Computed values

calcium dibromide (space group P4$_2$/mnm, no. 136) (on the lattice of CaCl2) was studied in GW (G0W0@LDA), where its calculated min. direct gap equals 6.944 eV.
fluorite-type SiO2 (space group Fm-3m) was studied in WC, where its calculated min. direct gap equals 2.171 eV. Experimentally, SiO2 (P42/mnm) has an optical gap of 8.75 eV (single crystal, 290 K, optical absorption threshold).
Within HSE06, Na2La2Ti3O10 (space group I4/mmm) is found to have a calculated min. direct gap of 3.762 eV. Experimentally, Na2La2Ti3O10 (I4/mmm) has a band gap of 3.5 eV (powder).
Within HSE06@PBE, ferroelectric orthorhombic hafnium(IV) oxide is found to have a calculated min. direct gap of 6.645 eV. Measurements on HfO2 (phase not stated) find a smallest direct gap of 5.9 eV.
Within HSE06@PBE, Ga$_4$Al$_4$P$_3$As$_5$ (space group Pm, no. 6) (-1.6% uniaxial strain along [010]) is found to have a calculated min. direct gap of 1.881 eV.
Within HSEsol, Pb4HgSnTe6 (space group P-3m1) is found to have a calculated min. direct gap of 0.939 eV.
Within LDA, Sc$_2$Ge$_2$Te$_5$ (space group P$\bar{3}$m1, no. 164) (-0.5% biaxial strain in the (11-20) plane) is found to have a calculated min. direct gap of 0.759 eV.
3C-SiC (space group F-43m) (+1% biaxial strain in the (001) plane) was studied in HSE06@PBE, where its calculated min. direct gap equals 5.723 eV. Experiment gives unstrained SiC (3C, F-43m) a smallest direct gap of 5.8 eV (X5v-X1c critical point transition, assigned with band calculation, reflectivity).
Within PBEsol, MgZn$_3$O$_4$ (magnesium zinc oxide) (space group Pm, no. 6) is found to have a calculated min. direct gap of 1.174 eV. Experimentally, MgZn3O4 (alloy, P63mc) has a band gap of 3.83 eV (film, optical absorption).
Within HSE06, PbGeSiO$_6$ (space group P2, no. 3) (on the lattice of SnGeSiO6) is found to have a calculated min. direct gap of 3.132 eV.
RbAu$_3$Se$_2$ (rubidium gold selenide) (space group P$\bar{3}$m1, no. 164) was studied in revPBE, where its calculated min. direct gap equals 2.091 eV.
Within PBE, AlGaSb$_2$ (aluminum gallium antimonide) (space group P3m1, no. 156) is found to have a calculated min. direct gap of 0.200 eV.
YScAlN3 (space group C2/m) (at 1.5 GPa) was studied in LDA, where its calculated min. direct gap equals 1.048 eV.
Within TPSS, KMgYN2 (space group P-4m2) (at 2 GPa) is found to have a calculated min. direct gap of 1.759 eV.
Within PW91, SnSi$_5$C$_6$ (space group P3m1, no. 156) (-3.6% biaxial strain in the (10-10) plane) is found to have a calculated min. direct gap of 2.418 eV.
W2SeTe3 (space group P3m1) was studied in HSE06, where its calculated min. direct gap equals 1.364 eV.
TiGeO$_4$ (space group Cmmm, no. 65) (+1% biaxial strain in the (010) plane, other dimensions held) was studied in GW (G0W0@PBE), where its calculated min. direct gap equals 2.775 eV.
Within rSCAN, perovskite potassium zinc trifluoride (space group Pm$\bar{3}$m, no. 221) is found to have a calculated min. direct gap of 6.514 eV.
Within PBE0, silver antimony disulfide (space group R3m, no. 160) is found to have a calculated min. direct gap of 2.186 eV. As measured, AgSbS2 (miargyrite, monoclinic, Cc) has a band gap of 1.72 eV (powder, diffuse reflectance spectroscopy).
Within PBE, cubic cesium triiodogermanate is found to have a calculated min. direct gap of 0.386 eV. Experimentally, CsGeI3 (R3m) has a band gap of 1.74 eV (300 K, band-edge photoluminescence peak).
Within LAK, Sn$_3$S$_4$Se$_2$ (space group P3m1, no. 156) (+1.2% biaxial strain in the (0001) plane) is found to have a calculated min. direct gap of 1.756 eV.
Within GLLB-SC, MgPbS$_2$ (magnesium lead sulfide) (space group Pmmn, no. 59) (+2% uniaxial strain along [100]) is found to have a calculated min. direct gap of 2.659 eV.
LaAlTa$_2$S$_8$ (lanthanum aluminum tantalum sulfide) (space group C2, no. 5) was studied in HSE06@PBE, where its calculated min. direct gap equals 1.903 eV.
In$_3$AlGa$_2$P$_3$As$_3$ (space group P31m, no. 157) (-1% biaxial strain in the (0001) plane) was studied in r2SCAN+D3(BJ), where its calculated min. direct gap equals 0.371 eV.